Relaxed structures from a DFT study of H on N's site in Si2CN4 (Aea2)

They can include metastable forms and reference structures, such as a clean host or a free molecule. Learned potentials proposed many of the starting structures, and made any amorphous part.

A periodic cell (C12HN47Si24, charge +1, atomic moments summing to 0.5 μB), relaxed in r2SCAN with forces of up to 0.25 eV/Å left:
84
Lattice="10.9346 0 0 5.4673 -6.963 -7.2743 5.4673 6.963 -7.2743" pbc="T T T"
C 16.406 0.002 -14.335
C 10.958 -0.114 -13.807
N 13.758 -1.206 -11.89
N 19.263 -1.203 -11.864
C 13.666 -0.004 -11.929
C 19.132 -0.004 -11.902
N 13.551 1.197 -11.926
N 19.013 1.196 -11.891
Si 7.671 -4.164 -9.72
Si 13.149 -4.141 -9.721
Si 10.412 -2.824 -9.718
Si 15.853 -2.778 -9.741
Si 11.481 2.803 -9.713
Si 16.948 2.827 -9.723
Si 8.752 4.142 -9.719
Si 14.198 4.164 -9.715
C 10.947 -0.01 -9.464
C 16.389 0.026 -9.471
N 10.751 -1.199 -9.439
N 16.247 -1.171 -9.441
N 11.142 1.179 -9.427
N 16.525 1.222 -9.431
N 11.631 -3.796 -8.977
N 17.082 -3.753 -8.984
N 8.896 -3.203 -8.977
N 14.35 -3.144 -8.977
N 7.529 3.175 -8.977
N 12.997 3.174 -8.969
N 10.266 3.782 -8.975
N 15.734 3.824 -8.979
Si 11.463 -4.148 -7.299
Si 6.045 -3.963 -7.311
Si 8.764 -2.802 -7.311
Si 14.18 -2.808 -7.3
Si 7.686 2.82 -7.303
Si 13.14 2.816 -7.293
Si 10.421 4.146 -7.298
Si 15.855 4.061 -7.304
N 8.337 -1.194 -7.058
C 8.181 0.001 -7.068
N 11.071 -5.763 -7.022
N 13.857 -1.186 -6.998
C 13.7 0.009 -7.038
N 8.012 1.194 -7.019
N 13.549 1.204 -7.014
N 10.803 5.767 -7.036
N 16.198 5.806 -7.017
H 5.696 -5.911 -6.776
N 12.982 -3.792 -6.553
N 10.263 -3.154 -6.55
N 8.899 3.789 -6.555
N 7.542 -3.771 -6.535
N 15.699 -3.186 -6.531
N 6.173 3.205 -6.54
N 11.629 3.167 -6.547
N 14.356 3.806 -6.543
Si 7.698 -4.138 -4.852
Si 13.15 -4.142 -4.874
Si 10.422 -2.807 -4.872
Si 5.997 2.816 -4.863
Si 11.458 2.818 -4.87
Si 8.725 4.142 -4.879
Si 14.188 4.139 -4.855
Si 4.952 -2.823 -4.847
C 5.484 -0.007 -4.663
N 5.383 -1.209 -4.636
N 10.801 -1.188 -4.599
C 10.919 0.012 -4.625
N 5.586 1.195 -4.638
N 11.031 1.212 -4.583
N 6.166 -3.817 -4.124
N 11.634 -3.788 -4.123
N 3.43 -3.165 -4.122
N 8.903 -3.154 -4.114
N 12.988 3.139 -4.122
N 7.521 3.15 -4.129
N 4.783 3.802 -4.125
N 10.252 3.824 -4.137
N 2.928 -1.193 -2.175
C 2.704 -0.011 -2.177
C 8.221 0.015 -2.182
N 8.372 -1.181 -2.148
N 2.46 1.17 -2.101
N 8.077 1.21 -2.14

A periodic cell (C24HN95Si48, charge -3, atomic moments summing to 0.5 μB), relaxed in r2SCAN with forces of up to 0.11 eV/Å left:
168
Lattice="0 -13.9259 0 0 0 -14.5487 10.9346 -6.963 -7.2743" pbc="T T T"
H 10.516 -19.028 -21.259
N 10.169 -16.472 -20.992
Si 7.695 -17.907 -19.379
Si 10.374 -16.526 -19.378
Si 8.813 -9.604 -19.44
N 8.086 -5.622 -19.18
C 8.257 -6.812 -19.149
N 8.416 -8.007 -19.041
C 10.905 -13.826 -18.913
N 10.804 -15.004 -18.656
N 7.589 -10.629 -18.702
N 6.156 -17.642 -18.617
N 8.872 -16.971 -18.562
N 10.3 -10.007 -18.648
Si 7.723 -11.052 -17.035
Si 4.91 -9.838 -16.976
Si 10.44 -9.724 -16.96
Si 5.999 -4.158 -16.962
Si 8.713 -16.682 -16.896
N 8.143 -12.683 -16.835
C 5.478 -7.008 -16.763
N 5.737 -5.829 -16.781
C 10.928 -20.838 -16.708
C 8.22 -13.88 -16.707
N 5.23 -8.189 -16.693
N 10.839 -8.115 -16.609
N 8.299 -15.073 -16.515
N 6.198 -10.762 -16.266
N 3.413 -10.274 -16.264
N 7.508 -17.699 -16.177
N 10.238 -17.067 -16.17
N 8.917 -10.098 -16.226
N 4.75 -3.272 -16.201
C 1.089 -13.955 -15.162
Si 0.81 -12.105 -14.798
N 0.313 -1.019 -14.651
Si 6.017 -11.185 -14.602
Si 3.18 -10.013 -14.58
Si 7.682 -18.083 -14.511
Si 4.914 -16.837 -14.542
Si 10.422 -16.777 -14.492
Si 8.749 -9.808 -14.538
Si 2.179 -4.321 -14.533
C 5.474 -14.017 -14.351
N 5.737 -12.837 -14.378
C 8.229 -6.987 -14.284
N 8.072 -5.793 -14.285
N 5.251 -15.197 -14.245
N 10.801 -15.157 -14.179
N 2.767 -8.384 -14.23
N 8.388 -8.183 -14.223
C 2.601 -7.184 -14.239
N 2.437 -5.982 -14.176
N 2.066 -11.127 -13.868
N 6.172 -17.759 -13.757
N 7.52 -10.788 -13.821
N 4.765 -10.264 -13.849
N 10.259 -10.203 -13.798
N 0.708 -3.764 -13.805
N 3.444 -3.378 -13.779
N 8.913 -17.144 -13.735
Si 2.09 -11.219 -12.163
Si 4.9 -9.881 -12.182
Si 7.676 -11.152 -12.141
Si 10.45 -9.889 -12.112
Si 6.027 -4.201 -12.082
Si 0.517 -4.084 -12.141
Si 3.279 -2.891 -12.145
Si 8.798 -16.807 -12.041
N 2.951 -15.169 -11.957
C 2.633 -14.009 -11.863
C 8.252 -13.976 -11.863
N 8.032 -12.789 -11.9
N 5.233 -8.225 -11.942
C 5.459 -7.039 -11.916
N 8.473 -15.158 -11.776
N 10.884 -8.281 -11.848
N 5.686 -5.852 -11.837
N 0.06 -5.672 -11.816
N 2.321 -12.852 -11.687
N 6.16 -10.785 -11.391
N 0.635 -10.67 -11.398
N 3.392 -10.275 -11.428
N 8.908 -10.196 -11.403
N 2.047 -3.798 -11.36
N 7.531 -17.737 -11.318
N 10.298 -17.225 -11.308
N 4.785 -3.248 -11.35
Si 3.262 -9.833 -9.766
Si 4.935 -16.748 -9.689
Si 6.05 -11.092 -9.693
Si 0.492 -11.044 -9.729
Si 8.82 -9.768 -9.734
Si 2.202 -4.166 -9.698
Si 7.71 -18.04 -9.619
Si 10.518 -16.941 -9.578
N 2.943 -8.179 -9.572
N 8.511 -8.11 -9.566
N 5.205 -15.084 -9.508
C 5.494 -13.913 -9.467
N 0.081 -12.674 -9.456
C 2.735 -6.994 -9.532
C 8.278 -6.932 -9.473
N 5.772 -12.74 -9.38
N 2.533 -5.807 -9.436
N 8.026 -5.757 -9.346
N 2.024 -10.728 -8.964
N 7.544 -10.635 -8.965
N 4.777 -10.162 -8.982
N 10.301 -10.198 -8.988
N 6.179 -17.646 -8.903
N 8.935 -17.084 -8.897
N 0.697 -3.777 -8.946
N 3.433 -3.221 -8.928
N 8.009 -14.907 -7.404
Si 10.642 -9.514 -7.382
Si 8.748 -16.487 -7.252
Si 2.218 -11.118 -7.297
Si 7.813 -10.91 -7.278
Si 4.95 -9.733 -7.312
Si 0.55 -4.178 -7.28
Si 3.256 -2.848 -7.252
C 8.119 -13.721 -7.202
Si 6.039 -4.049 -7.215
C 2.715 -13.954 -7.088
N 2.603 -12.755 -7.11
N 5.213 -8.065 -7.133
C 5.474 -6.885 -7.068
N 0.175 -5.811 -7.07
N 2.821 -15.154 -7.027
N 8.217 -12.528 -6.969
C 0.02 -7.004 -7.017
N 5.723 -5.708 -6.96
N 6.246 -10.596 -6.557
N 9.016 -9.856 -6.585
N 7.519 -17.511 -6.487
N 0.718 -10.788 -6.504
N 3.46 -10.176 -6.543
N 2.056 -3.838 -6.509
N 4.763 -3.146 -6.478
Si 6.084 -11.048 -4.901
Si 4.889 -16.702 -4.786
Si 0.574 -11.209 -4.824
Si 3.276 -9.883 -4.843
Si 2.234 -4.221 -4.824
C 5.494 -13.879 -4.655
N 0.157 -12.845 -4.687
N 5.783 -12.706 -4.723
N 5.227 -15.052 -4.569
N 2.837 -8.263 -4.583
C 2.748 -7.06 -4.635
N 2.66 -5.856 -4.644
C 0.061 -0.118 -4.641
N 2.118 -10.929 -4.123
N 4.819 -10.161 -4.12
N 0.687 -3.957 -4.106
N 3.394 -3.217 -4.055
Si 2.281 -11.433 -2.436
Si 0.522 -4.319 -2.407
Si 3.164 -2.838 -2.336
C 0.069 -7.149 -2.183
N 0.024 -5.936 -2.199
N 2.734 -12.965 -2.072
N 0.114 -8.356 -2.135
N 2.684 -15.291 -1.939
N 0.712 -11.115 -1.723
N 2.073 -4.09 -1.686
C 2.207 -14.113 -1.593

A periodic cell (C24HN95Si48, charge -3, atomic moments summing to 0.5 μB), relaxed in r2SCAN with forces of up to 0.13 eV/Å left:
168
Lattice="0 -13.9259 0 0 0 -14.5487 10.9346 -6.963 -7.2743" pbc="T T T"
N 10.258 -8.145 -21.165
N 10.275 -17.162 -21.098
C 9.541 -7.112 -20.709
C 8.567 -7.136 -19.626
Si 7.741 -18.338 -19.425
Si 10.387 -16.799 -19.446
Si 8.69 -9.828 -19.426
N 8.051 -5.975 -19.168
N 10.737 -15.153 -19.138
N 8.185 -8.301 -19.073
N 8.888 -17.193 -18.676
N 7.51 -10.914 -18.646
N 10.217 -10.283 -18.632
Si 8.74 -16.796 -17.031
Si 7.665 -11.161 -16.972
Si 4.964 -9.772 -16.989
Si 10.375 -9.812 -17.014
Si 6.02 -4.176 -16.997
N 8.383 -15.158 -16.761
N 10.759 -8.181 -16.761
C 10.931 -6.988 -16.784
C 8.197 -13.969 -16.714
N 5.351 -8.156 -16.719
C 5.494 -6.962 -16.716
N 8.011 -12.781 -16.587
N 5.597 -5.764 -16.607
N 7.521 -17.72 -16.226
N 10.251 -17.135 -16.241
N 6.156 -10.76 -16.219
N 8.891 -10.194 -16.214
N 3.446 -10.098 -16.242
N 4.808 -3.162 -16.245
Si 7.673 -18.06 -14.559
Si 4.952 -16.716 -14.572
Si 10.402 -16.746 -14.579
Si 0.541 -11.428 -14.565
Si 8.74 -9.784 -14.563
Si 3.262 -9.715 -14.568
Si 2.183 -4.051 -14.553
Si 5.997 -11.071 -14.541
N 2.992 -8.051 -14.368
C 2.773 -6.867 -14.362
N 5.356 -15.09 -14.319
N 10.768 -15.107 -14.332
C 5.48 -13.89 -14.309
N 8.382 -8.147 -14.313
C 8.21 -6.954 -14.324
N 8.042 -5.761 -14.259
N 2.569 -5.678 -14.3
N 5.612 -12.693 -14.233
N 6.164 -17.68 -13.805
N 8.894 -17.092 -13.811
N 7.519 -10.725 -13.792
N 2.069 -10.644 -13.809
N 4.801 -10.07 -13.814
N 10.249 -10.128 -13.786
N 0.695 -3.678 -13.803
N 3.44 -3.117 -13.807
Si 2.208 -11.062 -12.177
Si 0.535 -4.157 -12.159
Si 8.744 -16.721 -12.135
Si 7.672 -11.072 -12.117
Si 10.398 -9.751 -12.109
Si 4.93 -9.743 -12.135
Si 6.004 -4.104 -12.13
Si 3.263 -2.776 -12.127
C 0.04 -7.01 -11.959
N 0.294 -5.828 -11.994
C 10.912 -20.843 -11.894
N 8.332 -15.096 -11.903
C 2.754 -13.886 -11.906
C 8.184 -13.9 -11.906
N 2.617 -12.691 -11.903
N 8.028 -12.706 -11.857
N 10.74 -8.11 -11.876
C 5.463 -6.924 -11.888
N 5.623 -5.73 -11.872
N 2.925 -15.081 -11.827
N 5.301 -8.117 -11.841
N 7.525 -17.688 -11.389
N 10.258 -17.043 -11.385
N 0.708 -10.747 -11.384
N 6.154 -10.704 -11.389
N 3.431 -10.114 -11.373
N 8.893 -10.127 -11.354
N 2.054 -3.761 -11.382
N 4.787 -3.143 -11.378
Si 7.689 -18.063 -9.71
Si 4.946 -16.738 -9.696
Si 10.428 -16.709 -9.681
Si 0.54 -11.133 -9.728
Si 5.983 -11.095 -9.723
Si 3.263 -9.776 -9.701
Si 8.715 -9.777 -9.66
Si 2.198 -4.121 -9.709
N 10.683 -15.035 -9.473
C 5.426 -13.914 -9.503
C 10.887 -13.847 -9.455
N 5.517 -12.714 -9.549
N 8.202 -8.179 -9.452
C 2.726 -6.951 -9.467
C 8.132 -6.976 -9.477
N 8.025 -5.775 -9.489
N 5.323 -15.113 -9.407
N 0.2 -12.761 -9.44
N 2.879 -8.147 -9.421
N 2.571 -5.756 -9.45
N 6.164 -17.71 -8.972
N 8.906 -17.117 -8.963
N 2.05 -10.751 -8.955
N 7.502 -10.807 -8.965
N 4.782 -10.126 -8.954
N 10.236 -10.038 -8.909
N 0.694 -3.766 -8.941
N 3.429 -3.172 -8.947
Si 8.765 -16.847 -7.254
Si 7.612 -11.249 -7.289
Si 2.2 -11.095 -7.279
Si 4.948 -9.793 -7.271
Si 6.017 -4.171 -7.292
Si 0.538 -4.121 -7.271
Si 3.288 -2.821 -7.265
N 7.674 -12.929 -7.173
Si 10.282 -9.674 -7.158
C 8.043 -14.074 -7.094
C 5.448 -6.979 -7.068
C -0.001 -6.949 -7.062
N 5.524 -5.778 -7.108
N 8.371 -15.223 -6.972
N 2.919 -15.112 -7.006
C 2.744 -13.919 -7.035
N 2.569 -12.726 -7.003
N 5.326 -8.177 -6.999
N 0.167 -5.756 -7.006
H 9.751 -20.053 -6.579
N 7.52 -17.805 -6.552
N 6.114 -10.803 -6.53
N 0.688 -10.728 -6.533
N 8.872 -10.471 -6.5
N 3.415 -10.122 -6.54
N 2.051 -3.767 -6.513
N 4.801 -3.192 -6.534
Si 5.005 -16.803 -4.85
Si 3.288 -9.766 -4.862
Si 5.992 -11.154 -4.845
Si 0.537 -11.058 -4.846
Si 2.201 -4.113 -4.828
N 5.392 -15.174 -4.585
C 5.447 -13.968 -4.622
N 5.49 -12.764 -4.598
N 0.144 -12.687 -4.594
N 2.922 -8.131 -4.604
C 2.733 -6.941 -4.615
N 2.531 -5.752 -4.571
N 6.189 -17.805 -4.123
N 2.062 -10.716 -4.127
N 4.792 -10.141 -4.112
N 0.694 -3.725 -4.075
N 3.454 -3.173 -4.111
Si 2.204 -11.046 -2.433
Si 0.508 -4.052 -2.377
Si 3.296 -2.776 -2.442
N 2.963 -15.066 -2.212
C 2.78 -13.872 -2.235
N 2.624 -12.679 -2.221
N 0.143 -5.69 -2.122
N 0.725 -10.671 -1.706
N 2.053 -3.704 -1.684

A periodic cell (C24HN95Si48, charge -3, atomic moments summing to 0.5 μB), relaxed in r2SCAN with forces of up to 0.10 eV/Å left:
168
Lattice="0 -13.9259 0 0 0 -14.5487 10.9346 -6.963 -7.2743" pbc="T T T"
N 10.258 -17.066 -21.084
Si 7.701 -18.074 -19.393
Si 10.395 -16.664 -19.448
Si 8.713 -9.777 -19.45
C 10.893 -13.816 -19.242
N 8.253 -8.166 -19.187
C 8.178 -6.963 -19.176
N 10.706 -15.008 -19.143
N 8.071 -5.764 -19.053
N 6.171 -17.716 -18.644
N 8.898 -17.072 -18.638
N 7.512 -10.747 -18.644
N 10.222 -10.071 -18.647
Si 8.745 -16.728 -16.967
Si 7.672 -11.084 -16.973
Si 4.947 -9.761 -16.989
Si 10.386 -9.729 -16.98
Si 6.009 -4.123 -16.967
C 10.926 -20.836 -16.761
N 5.394 -8.139 -16.79
C 5.505 -6.941 -16.756
N 8.363 -15.1 -16.681
C 8.207 -13.906 -16.716
N 8.051 -12.71 -16.683
N 10.744 -8.102 -16.678
N 5.62 -5.742 -16.665
N 7.525 -17.695 -16.211
N 10.252 -17.081 -16.197
N 6.155 -10.732 -16.228
N 3.435 -10.058 -16.234
N 8.883 -10.112 -16.219
N 4.793 -3.147 -16.231
Si 4.958 -16.714 -14.554
Si 3.284 -9.646 -14.557
Si 7.672 -18.066 -14.533
Si 10.403 -16.753 -14.512
Si 0.55 -11.394 -14.462
Si 5.985 -11.066 -14.547
Si 8.733 -9.792 -14.532
Si 2.157 -4.002 -14.545
N 3.093 -7.96 -14.404
N 5.377 -15.088 -14.326
C 5.467 -13.886 -14.329
N 5.563 -12.685 -14.278
N 8.357 -8.167 -14.251
C 8.19 -6.974 -14.304
C 2.757 -6.804 -14.328
N 8.021 -5.781 -14.314
N 10.773 -15.119 -14.242
N 2.434 -5.645 -14.201
N 6.162 -17.691 -13.791
N 8.896 -17.129 -13.765
N 7.519 -10.777 -13.81
N 2.073 -10.534 -13.789
N 10.255 -10.157 -13.806
N 4.812 -10.051 -13.808
N 0.682 -3.512 -13.816
N 3.441 -3.099 -13.805
Si 2.194 -10.997 -12.168
Si 0.514 -4.007 -12.188
Si 8.725 -16.83 -12.058
Si 7.672 -11.152 -12.127
Si 4.959 -9.76 -12.116
Si 10.399 -9.832 -12.109
Si 6.001 -4.153 -12.108
Si 3.286 -2.729 -12.127
N 0.137 -5.658 -12.008
N 2.975 -15.018 -11.859
C 8.157 -14.003 -11.888
C 2.75 -13.829 -11.913
N 7.971 -12.811 -11.919
N 2.547 -12.643 -11.894
N 10.805 -8.206 -11.878
C 5.443 -6.954 -11.886
N 5.493 -5.752 -11.943
N 8.332 -15.194 -11.814
N 5.343 -8.152 -11.803
N 7.52 -17.824 -11.351
N 10.259 -17.161 -11.355
N 6.151 -10.773 -11.395
N 0.701 -10.615 -11.367
N 8.902 -10.23 -11.392
N 3.442 -10.1 -11.363
N 2.033 -3.681 -11.399
N 4.793 -3.144 -11.378
Si 4.977 -16.762 -9.691
Si 10.414 -16.838 -9.65
Si 5.995 -11.116 -9.711
Si 0.541 -11.042 -9.722
Si 8.718 -9.758 -9.7
Si 3.283 -9.75 -9.697
Si 2.193 -4.094 -9.741
Si 7.702 -18.321 -9.637
N 8.301 -8.203 -9.553
C 5.423 -13.929 -9.468
N 0.174 -12.682 -9.5
N 5.505 -12.726 -9.479
C 2.721 -6.93 -9.501
N 2.52 -5.741 -9.533
N 10.754 -15.181 -9.435
N 5.322 -15.129 -9.396
N 2.905 -8.12 -9.412
N 7.915 -5.933 -9.249
N 6.158 -17.747 -8.952
N 8.883 -17.178 -8.963
N 7.506 -10.838 -8.973
N 10.223 -10.3 -8.98
N 0.686 -3.733 -8.967
N 3.43 -3.175 -8.965
N 2.05 -10.709 -8.948
N 4.787 -10.13 -8.949
C 8.541 -7.073 -8.889
C 9.451 -7.034 -7.75
Si 10.295 -9.623 -7.374
H 9.523 -19.973 -7.285
Si 8.758 -16.807 -7.298
Si 7.657 -11.173 -7.299
Si 2.206 -11.099 -7.282
Si 4.949 -9.786 -7.273
N 10.249 -7.99 -7.263
Si 6.025 -4.181 -7.289
Si 0.544 -4.129 -7.297
Si 3.293 -2.826 -7.289
N 8.277 -15.192 -7.062
C 8.106 -14.003 -7.067
C 2.748 -13.928 -7.065
N 2.582 -12.734 -7.053
N 0.193 -5.772 -7.076
N 2.914 -15.121 -7.022
N 7.909 -12.815 -7.004
N 5.31 -8.169 -6.973
C 0.015 -6.965 -7.048
C 5.464 -6.974 -7.006
N 5.567 -5.775 -6.943
N 7.52 -17.746 -6.51
N 0.697 -10.761 -6.513
N 6.141 -10.779 -6.531
N 8.874 -10.266 -6.52
N 3.422 -10.142 -6.525
N 2.058 -3.777 -6.544
N 4.799 -3.187 -6.535
Si 4.96 -16.757 -4.864
Si 6.007 -11.113 -4.856
Si 2.223 -4.145 -4.866
Si 0.549 -11.142 -4.827
Si 3.27 -9.794 -4.847
N 5.333 -15.127 -4.6
C 5.48 -13.931 -4.611
N 0.223 -12.784 -4.615
N 5.625 -12.736 -4.556
N 2.902 -8.163 -4.582
C 2.773 -6.965 -4.642
N 2.651 -5.767 -4.65
C 0.03 -0.05 -4.619
N 2.067 -10.76 -4.096
N 4.79 -10.146 -4.108
N 0.71 -3.833 -4.119
N 3.438 -3.17 -4.114
Si 2.214 -11.076 -2.392
Si 0.545 -4.2 -2.43
Si 3.272 -2.788 -2.438
N 2.939 -15.082 -2.191
C 2.816 -13.881 -2.2
N 2.736 -12.68 -2.172
C 0.085 -7.045 -2.212
N 0.379 -5.872 -2.222
N 0.719 -10.795 -1.66
N 2.058 -3.746 -1.693

A periodic cell (C12HN47Si24, charge -3, net moment 1 μB), relaxed in HSE06:
84
Lattice="10.9346 0 0 5.4673 -6.963 -7.2743 5.4673 6.963 -7.2743" pbc="T T T"
C 16.412 -0.006 -14.314
N 19.04 1.218 -11.965
N 13.989 -1.22 -11.877
C 19.13 0.026 -11.886
N 19.203 -1.171 -11.753
C 13.633 -0.073 -11.83
N 13.284 1.073 -11.718
Si 7.745 -4.414 -9.701
Si 16.915 2.692 -9.669
Si 11.441 2.877 -9.682
Si 14.231 4.133 -9.73
Si 13.156 -4.112 -9.641
Si 15.955 -3.001 -9.581
Si 10.363 -2.794 -9.643
Si 8.616 4.179 -9.57
C 16.453 -0.159 -9.472
N 16.456 1.048 -9.502
N 16.449 -1.359 -9.418
C 10.902 0.036 -9.401
N 11.178 1.204 -9.399
N 10.619 -1.133 -9.35
N 17.108 -4.105 -8.99
N 15.722 3.725 -8.961
N 11.635 -3.725 -8.914
N 8.866 -3.269 -8.946
N 14.385 -3.181 -8.882
N 7.518 2.927 -8.917
N 12.96 3.296 -8.93
N 10.203 3.759 -8.891
Si 6.27 -5.106 -7.521
N 13.446 -1.026 -7.378
Si 16.075 4.411 -7.352
N 5.727 5.959 -7.367
Si 8.628 -3.017 -7.263
Si 13.254 2.981 -7.256
Si 11.489 -4.132 -7.246
Si 14.181 -2.611 -7.222
C 13.565 0.158 -7.207
Si 7.655 2.694 -7.22
Si 10.399 4.125 -7.24
N 11.246 -5.806 -7.032
N 13.675 1.349 -7.02
N 10.669 5.789 -6.984
N 8.204 -1.375 -6.935
C 8.062 -0.178 -6.942
N 7.918 1.02 -6.894
H 15.96 -5.056 -6.724
N 7.509 -4.132 -6.566
N 12.957 -3.654 -6.481
N 10.191 -3.267 -6.518
N 6.183 3.233 -6.488
N 11.71 3.263 -6.489
N 8.937 3.621 -6.458
N 14.469 4.014 -6.547
N 15.589 -2.581 -6.399
Si 7.551 -4.241 -4.854
Si 13.163 -4.084 -4.823
Si 10.373 -2.914 -4.847
Si 4.849 -2.641 -4.779
Si 11.55 2.765 -4.839
Si 5.997 2.875 -4.821
Si 8.802 4.072 -4.798
Si 14.227 4.196 -4.837
C 10.964 -0.083 -4.694
N 11.187 1.096 -4.747
N 10.723 -1.259 -4.628
N 5.584 1.261 -4.549
C 5.429 0.081 -4.358
N 11.603 -3.867 -4.079
N 6.089 -3.731 -4.089
N 8.845 -3.287 -4.124
N 5.296 -1.089 -4.125
N 13.083 3.085 -4.117
N 4.812 3.885 -4.066
N 3.373 -3.146 -3.98
N 7.522 3.199 -4.046
N 10.295 3.654 -4.029
N 8.498 -1.153 -2.302
C 8.255 0.019 -2.236
N 8.009 1.192 -2.143
N 2.674 1.01 -2.015
N 2.635 -1.319 -1.891
C 2.158 -0.15 -1.556
C 1.033 -0.007 -0.589

A periodic cell (C12HN47Si24, charge -4), relaxed in HSE06 with forces of up to 0.19 eV/Å left:
84
Lattice="10.9346 0 0 5.4673 -6.963 -7.2743 5.4673 6.963 -7.2743" pbc="T T T"
C 16.414 -0.008 -14.312
N 19.03 1.21 -11.959
N 13.987 -1.216 -11.866
C 19.139 0.019 -11.888
N 19.227 -1.177 -11.76
C 13.629 -0.069 -11.836
N 13.291 1.08 -11.723
Si 7.76 -4.41 -9.683
Si 10.371 -2.798 -9.655
Si 16.911 2.701 -9.667
Si 11.43 2.887 -9.69
Si 14.234 4.122 -9.73
Si 13.158 -4.119 -9.646
Si 15.957 -3.009 -9.585
Si 8.593 4.233 -9.574
C 16.453 -0.16 -9.479
N 16.484 1.045 -9.514
N 16.422 -1.359 -9.42
N 10.667 -1.137 -9.386
C 10.921 0.037 -9.426
N 11.173 1.211 -9.415
N 17.115 -4.087 -9.004
N 8.868 -3.216 -8.96
N 15.705 3.698 -8.958
N 11.637 -3.735 -8.917
N 14.385 -3.188 -8.885
N 7.511 2.948 -8.92
N 12.95 3.293 -8.937
N 10.193 3.764 -8.9
Si 6.322 -5.165 -7.565
N 13.425 -1.042 -7.386
Si 8.636 -3.016 -7.271
Si 13.23 2.973 -7.261
Si 10.383 4.126 -7.252
Si 16.064 4.423 -7.334
N 5.717 5.91 -7.298
Si 11.49 -4.136 -7.249
Si 14.174 -2.623 -7.227
C 13.537 0.142 -7.219
Si 7.644 2.698 -7.228
N 11.251 -5.808 -7.025
N 13.636 1.334 -7.035
N 10.681 5.786 -6.983
N 8.232 -1.367 -6.93
C 8.095 -0.171 -6.948
N 7.963 1.028 -6.91
H 5.084 -5.016 -6.761
N 7.52 -4.11 -6.569
N 12.963 -3.672 -6.479
N 10.203 -3.262 -6.521
N 6.157 3.159 -6.499
N 11.685 3.251 -6.493
N 8.92 3.638 -6.466
N 14.444 3.982 -6.545
N 15.57 -2.554 -6.39
Si 7.55 -4.236 -4.872
Si 13.157 -4.091 -4.816
Si 10.369 -2.91 -4.847
Si 4.842 -2.644 -4.771
Si 11.545 2.772 -4.834
Si 5.998 2.861 -4.828
Si 8.793 4.079 -4.805
Si 14.227 4.18 -4.845
C 10.964 -0.078 -4.681
N 11.183 1.102 -4.729
N 10.723 -1.255 -4.63
N 5.607 1.25 -4.503
C 5.44 0.07 -4.328
N 11.595 -3.867 -4.083
N 6.087 -3.736 -4.1
N 8.841 -3.284 -4.129
N 5.302 -1.1 -4.11
N 13.08 3.083 -4.121
N 4.811 3.866 -4.072
N 3.366 -3.149 -3.985
N 7.521 3.2 -4.049
N 10.287 3.666 -4.037
N 8.483 -1.163 -2.31
C 8.256 0.01 -2.24
N 8.014 1.187 -2.153
N 2.626 -1.267 -1.947
N 2.708 1.086 -1.84
C 2.117 -0.124 -1.473
C 1.043 -0.015 -0.567

A periodic cell (C12HN47Si24, charge -3, net moment 1 μB), relaxed in DD-RSH-CAM with forces of up to 0.13 eV/Å left:
84
Lattice="10.9346 0 0 5.4673 -6.963 -7.2743 5.4673 6.963 -7.2743" pbc="T T T"
C 16.404 -0.007 -14.323
N 13.968 -1.213 -11.873
C 19.134 0.027 -11.895
N 18.987 1.207 -11.943
N 19.267 -1.16 -11.798
C 13.631 -0.068 -11.848
N 13.302 1.077 -11.76
Si 7.741 -4.376 -9.693
Si 16.911 2.708 -9.664
Si 11.433 2.87 -9.675
Si 14.216 4.128 -9.717
Si 13.151 -4.127 -9.635
Si 15.937 -2.992 -9.575
Si 10.378 -2.802 -9.643
Si 8.617 4.197 -9.563
C 16.445 -0.145 -9.475
N 16.513 1.052 -9.508
N 16.377 -1.335 -9.42
N 10.66 -1.139 -9.4
C 10.915 0.029 -9.435
N 11.165 1.195 -9.426
N 17.114 -4.065 -8.99
N 15.701 3.707 -8.95
N 11.638 -3.733 -8.9
N 8.884 -3.258 -8.937
N 14.378 -3.208 -8.868
N 7.492 2.991 -8.891
N 12.946 3.291 -8.92
N 10.196 3.747 -8.878
Si 6.321 -5.113 -7.554
N 5.766 5.899 -7.4
Si 8.645 -2.999 -7.259
N 13.483 -1.042 -7.348
Si 16.073 4.377 -7.348
Si 11.476 -4.14 -7.235
Si 14.167 -2.645 -7.211
C 13.553 0.137 -7.198
Si 7.66 2.708 -7.21
Si 13.231 2.963 -7.25
Si 10.398 4.129 -7.233
N 11.211 -5.808 -7.041
N 8.24 -1.346 -6.964
C 8.089 -0.159 -6.974
N 13.609 1.327 -7.032
N 10.687 5.79 -6.998
N 7.941 1.032 -6.937
H 5.097 -5.061 -6.741
N 7.526 -4.108 -6.564
N 12.939 -3.671 -6.464
N 10.196 -3.261 -6.503
N 6.188 3.219 -6.474
N 11.698 3.267 -6.473
N 14.466 3.972 -6.541
N 15.553 -2.65 -6.374
N 8.935 3.64 -6.447
Si 7.559 -4.232 -4.857
Si 13.147 -4.088 -4.805
Si 10.366 -2.891 -4.837
Si 4.84 -2.666 -4.768
Si 11.538 2.776 -4.824
Si 6.001 2.86 -4.811
Si 8.788 4.083 -4.788
Si 14.235 4.186 -4.84
C 10.953 -0.064 -4.687
N 11.186 1.107 -4.72
N 10.704 -1.232 -4.642
N 5.631 1.242 -4.543
C 5.443 0.069 -4.384
N 5.282 -1.092 -4.183
N 11.598 -3.832 -4.063
N 6.1 -3.728 -4.077
N 8.844 -3.278 -4.11
N 13.068 3.112 -4.106
N 4.803 3.845 -4.056
N 3.372 -3.168 -3.961
N 7.516 3.208 -4.032
N 10.278 3.662 -4.021
N 8.477 -1.162 -2.282
C 8.242 0.005 -2.239
N 8.003 1.174 -2.173
N 2.71 -1.261 -1.944
N 2.627 1.062 -1.949
C 2.172 -0.142 -1.561
C 1.042 -0.046 -0.602
